[PBE] WSeS, sheet, +1.5% uniaxial strain along a shortest lattice vector: calculated E_gap = 1.58 eV
[PBE+D3(BJ)] trigonal TaW3S4Se4 [#156]: lattice parameter a = 3.253 Å, cell parameter along the c axis = 24.80 Å, density ρ = 8.597 g/cc, mean nearest-neighbour distance = 2.466 Å
[revPBE] monoclinic Ta6CAsN4 [#6], +3% [100] uniaxial strain, lateral dimensions fixed: DOS near E_F (about ±0.4 eV) = 0.214 states/eV per atom
[SevenNet-0+D3(BJ) (machine-learned potential)] tetragonal SrZrO2I2 [#99]: lowest zone-centre optic mode frequency (negative when imaginary) = 55.07 cm-1
[PBE] monoclinic Al5InGa2Sb2As6 [#6]: calculated E_gap = 0.62 eV
[PBEsol] Ag3Cu3Sn2 [Pm], +4.5% shear strain between [010] and [100]: DOS near E_F (about ±0.2 eV) = 0.288 states/eV per atom, ΔE vs. the undeformed cell = 4.075 meV/atom, shearing stress (τ) = 1.781 GPa
[LDA+U] Zn2SSe [P3m1]: calculated smallest valence-to-conduction band gap at the same k-point = 1.640 eV
[r2SCAN] orthorhombic BaPbZr2O6 [#25]: mean atomic volume = 14.8 Å3/atom
[r2SCAN] orthorhombic Ti2PtPdSi2 [#31], (100) biaxial strain, ε = +3%: mean atomic volume = 15.2 Å3/atom
[PBEsol] trigonal MgSiN2 [#156]: mean atomic volume = 10.9 Å3/atom
[PBE] trigonal NaCsNbSe2 [#156]: DOS near E_F (about ±0.2 eV) = 0.553 states/eV per atom
[AM05] monoclinic MnFe2Ni3 [#10], biaxially strained by -2.25% in the (001) plane, cell otherwise fixed: DOS near E_F (about ±0.2 eV) = 1.032 states/eV per atom, electron spin polarization in an energy window around E_F = 26.77 %, largest single-site spin moment (m_max) = 2.316 μB
[PBEsol] B2 TiNi [Pm-3m]: bulk modulus K = 175 GPa; vs lab value: bulk modulus = 140 GPa (B2)
[WC] trigonal SrHfS3 [#156]: directionally averaged hole effective mass (harmonic mean) = 0.638 m₀
[PBEsol] Cu2O [Pn-3m], +6.75% shear strain between [001] and [110]: ΔE vs. the undeformed cell = 0.519 meV/atom, shearing stress (τ) = 0.249 GPa
[MACE-MPA-0 (machine-learned potential)] orthorhombic ordered W0.75Mo0.25O3 [#25]: lowest zone-centre optic mode frequency (negative when imaginary) = -84.12 cm-1
[PBEsol] BiInSb4Te9, 2D form, +0.8% in-plane biaxial strain: mean nearest-neighbour distance = 2.993 Å, thickness between the outermost atoms = 7.335 Å, minimum distance from Sb to its nearest neighbors = 2.932 Å, longest Sb–X distance (X = first-shell neighbor) = 3.176 Å
[PBEsol] anti-Ruddlesden-Popper Ca4Sb2O [#139]: mean atomic volume = 24.9 Å3/atom; vs lab value: volume = 25.53 Å³/atom (diffraction)
[PBE] GeSi5 [Cmc21]: E_form = 0.10 eV/atom
[PBE] W2Se3Te, sheet, +2.25% uniaxial strain in its plane, at right angles to a shortest lattice vector (remark: doubtful: the k-points may have missed a band edge, or a crossing of bands): directionally averaged hole effective mass (harmonic mean) = 0.441 m₀
[r2SCAN] monoclinic Ti2NbMoC4 [#10]: avg. NN distance at the Nb site (6 neighbors) = 2.207 Å
[LDA] face-centered cubic Ru: density of states at the Fermi level = 1.024 states/eV per atom, mean Fermi speed = 7.082 10⁵ m/s, isotropic shear modulus μ (Hill approximation) = 215.4 GPa, aggregate Young's modulus Y (VRH) = 539.3 GPa, C11 = 551.9 GPa, C12 = 267.4 GPa; vs lab value: Ru (P63/mmc): shear modulus = 191.1 GPa (single crystal, Hill average of measured single-crystal constants); Ru (hcp, P63/mmc): Young's modulus = 414 GPa (293 K, static)
[PET-OMat-S (machine-learned potential)] trigonal ordered AlAs0.5Sb0.5 [#156], (0001) biaxial strain, ε = -1%: lowest zone-centre optic mode frequency (negative when imaginary) = 34.36 cm-1
[MACE-MPA-0 (machine-learned potential)] HfZr3S8 [P-4m2] (remark: without LO-TO splitting): highest optical phonon frequency at Γ = 330 cm-1
[LDA] Hf3Nb4 [Fmm2], -1.5% uniaxial strain along [010]: DOS near E_F (about ±0.2 eV) = 1.571 states/eV per atom
[PBEsol] sulvanite-type Cu3TaTe4 (remark: without LO-TO splitting): highest optical phonon frequency at Γ = 225 cm-1
[PBE] KLaHf2Se6 [P4/mmm], at 8 GPa: calculated E_gap = 0.00 eV
[MACE-MPA-0 (machine-learned potential)] hexagonal Li2CS3 [#193]: lowest zone-centre optic mode frequency (negative when imaginary) = 52.96 cm-1
[PBE+U] Ag2NiVF7 [Imma]: largest single-site spin moment (m_max) = 1.890 μB
[PBEsol] monoclinic ordered Hf0.75Zr0.25N [#12], uniaxial strain ε = -1% along [001]: longest Hf–X distance (X = first-shell neighbor) = 2.251 Å, mean ε_trans = 0.286 %
[PET-OMAD-S (machine-learned potential)] CaNb2O6 [P42/mnm], -3.6% biaxial strain in the (001) plane: mean atomic volume = 11.9 Å3/atom; vs lab value: unstrained CaNb2O6 (Pbcn): volume = 12.41 Å³/atom (diffraction)
[PBE+U] cubic BaTiO3: mean atomic volume = 13.2 Å3/atom; vs lab value: volume = 12.86 Å³/atom (diffraction)